| crystal | space group | theory | result | experimental value |
|---|---|---|---|---|
| cadmium tin diphosphide chalcopyrite | - | HSE06 hybrid DFT | lattice constant a 5.933 Å; lattice parameter c 11.585 Å | a = 5.9 Å |
| rock-salt yttrium monosulphide | Fm-3m | rVV10 | lattice constant a 5.571 Å | a = 5.466 Å (NaCl type) |
| B2 ScAg | Pm-3m | r2SCAN+D3 | lattice constant a 3.391 Å | a = 3.412 Å (diffraction) |
| CrVO4-type indium orthovanadate | - | DFT-LDA | lattice constant a 5.688 Å; cell parameter along the b axis 8.412 Å; lattice parameter c 6.563 Å | a = 5.758, b = 8.53, c = 6.587 Å (powder X-ray diffraction, on the paper's own axes) |
| Pb7Bi4Se13 | C2/m | DFT-LDA | lattice constant a 13.851 Å; cell parameter along the b axis 4.168 Å; lattice parameter c 23.200 Å; beta 96.74 deg | a = 13.991, b = 4.262, c = 23.432 Å (300 K, on the paper's own axes) |
| K₄Nb₂S₁₁ | Pca2₁ | vdW-DF-cx | lattice constant a 13.105 Å; cell parameter along the b axis 7.429 Å; lattice parameter c 17.814 Å | a = 13.107, b = 7.471, c = 17.966 Å (293 K, diffraction, on the paper's own axes) |
| Cu2ZnSiS4 | Pmn21 | vdW-DF2 | lattice constant a 7.569 Å; cell parameter along the b axis 6.670 Å; lattice parameter c 6.343 Å | a = 7.437, b = 6.4, c = 6.139 Å (296 K, diffraction, on the paper's own axes) |
| BBr₃O₇Pb₇ | C2/c | optB86b-vdW | lattice constant a 16.232 Å; cell parameter along the b axis 8.985 Å; lattice parameter c 21.338 Å; beta 97.06 deg | - |